Simulation summary

CaCu3Ru4O12 in Im-3 was studied in DFT-PBE, where its mean atomic volume equals 10.4 Å³ per atom. Experiment gives it a volume of 10.25 Å³/atom (diffraction).
Ni2Zn2BiAs (nickel zinc bismuth arsenide) in P4mm was studied in DFT-PBEsol, where its mean atomic volume equals 15.3 Å³ per atom.
ordered Sn0.5Ge0.5 in P3m1 (-2.4% biaxial strain in the (0001) plane) was studied in DFT-PBEsol, where its mean atomic volume equals 27.6 Å³ per atom.
ordered AlP0.5As0.5 in P-4m2 was studied in revPBE, where its mean atomic volume equals 22.5 Å³ per atom.
Within DFT-PBEsol, skutterudite NiP3 is found to have a mean atomic volume of 14.5 Å³ per atom. Experiment gives it a volume of 14.92 Å³/atom (diffraction).
ordered AlP0.5Sb0.5 in R3m (at 8 GPa) was studied in DFT-r2SCAN, where its mean atomic volume equals 22.5 Å³ per atom.
Co2Pd2Si3Ge in Pm was studied in PET-OMat-S (machine-learned potential), where its mean atomic volume equals 13.8 Å³ per atom.
Within DFT-PBE, Ga3AlP3As in Amm2 is found to have a mean atomic volume of 21.5 Å³ per atom.
Within DFT (LDA), Cd2ZnF6 (cadmium zinc fluoride) in Immm (at 3 GPa) is found to have a mean atomic volume of 11.5 Å³ per atom.
Within DFT-PBEsol, KSbF6 in P42/mcm (at 10 GPa) is found to have a mean atomic volume of 13.4 Å³ per atom.
rocksalt NZr was studied in WC, where its mean atomic volume equals 11.9 Å³ per atom. In the lab, NZr (Fm-3m) shows a volume of 11.99 Å³/atom (diffraction).
cubic O3Re (started as Pm-3m) was studied in MACE-MPA-0 (machine-learned potential), where its mean atomic volume equals 13.6 Å³ per atom. Measurements on O3Re (Pm-3m) find a volume of 13.02 Å³/atom (diffraction).
Hf2SnO6 in P-3m1 was studied in MACE-MPA-0 (machine-learned potential), where its mean atomic volume equals 11.0 Å³ per atom.
Sr2FeSb2O8 in C2/m was studied in PBE+U, where its mean atomic volume equals 18.0 Å³ per atom.
the Mo-Co-Al compound MoCoAl10 in R-3 was studied in EAM (force field) (remark: doubtful: it relaxed to a cell whose proportions differ from the given one's by over 8%), where its mean atomic volume equals 16.3 Å³ per atom.
ZrWMo2N4 in P2/m (+1% biaxial strain in the (010) plane) was studied in DFT-PBE, where its mean atomic volume equals 10.8 Å³ per atom.
Within rev-vdW-DF2, Ge2SbScTe5 in P3m1 (at 1 GPa) is found to have a mean atomic volume of 28.5 Å³ per atom.
GeSi2 in P-3m1 was studied in DFT-PBE, where its mean atomic volume equals 21.5 Å³ per atom.
Sc2YAlN4 in P4/mmm was studied in DFT-PBEsol, where its mean atomic volume equals 11.5 Å³ per atom.
Within CHGNet 0.3.0 (machine-learned potential), wurtzite AsB is found to have a mean atomic volume of 14.1 Å³ per atom. Measurements on AsB (F-43m) find a volume of 13.63 Å³/atom (diffraction).
AgAuS (silver gold sulfide) in Cmcm was studied in PBEsol+D3, where its mean atomic volume equals 18.3 Å³ per atom.
Within CHGNet 0.3.0 (machine-learned potential), Pb2HfTiO6 in I4mm (at 2.5 GPa) is found to have a mean atomic volume of 13.4 Å³ per atom.
Within DFT-PBEsol, Si5C3 in Cm (-0.8% biaxial strain in the (001) plane) is found to have a mean atomic volume of 12.4 Å³ per atom.
orthorhombic NiGe in Pnma (+1.5% biaxial strain in the (001) plane) was studied in DFT-PBE, where its mean atomic volume equals 13.9 Å³ per atom. Measurements on unstrained NiGe (Pnma) find a volume of 13.40 Å³/atom (diffraction).
Within DFT-PBEsol, rock-salt CdTe in Fm-3m is found to have a mean atomic volume of 26.8 Å³ per atom. Measurements on CdTe (F-43m) find a volume of 34.01 Å³/atom (diffraction).
Zr3HfO8 in P4/mmm (at 3 GPa) was studied in r2SCAN+SOC, where its mean atomic volume equals 10.8 Å³ per atom.
Within DFT-PBEsol, CaSrSn2Se6 (calcium strontium tin selenide) in P4/mmm is found to have a mean atomic volume of 28.6 Å³ per atom.
CsCl-type AlRu (at 7.5 GPa) was studied in DFT-r2SCAN, where its mean atomic volume equals 12.9 Å³ per atom. As measured, AlRu (Pm-3m) at ambient pressure has a volume of 13.39 Å³/atom (diffraction).
the Fe-Pt-Ni compound Fe2Pt3Ni3 in Cmmm was studied in EAM (force field), where its mean atomic volume equals 12.1 Å³ per atom.
LaAlO3 (lanthanum aluminum oxide) in Imma (+3.6% biaxial strain in the (001) plane) was studied in DFT-r2SCAN, where its mean atomic volume equals 11.5 Å³ per atom. When unstrained LaAlO3 (Pm-3m) is measured, the volume is 11.08 Å³/atom (diffraction).
Within DFT-r2SCAN, the Mn-W-Co-Ni compound MnWCoNi in Fmmm (+1.5% biaxial strain in the (001) plane) is found to have a mean atomic volume of 11.9 Å³ per atom.
Ta3MoSi4 (tantalum molybdenum silicide) in Pm was studied in DFT-PBE, where its mean atomic volume equals 15.2 Å³ per atom.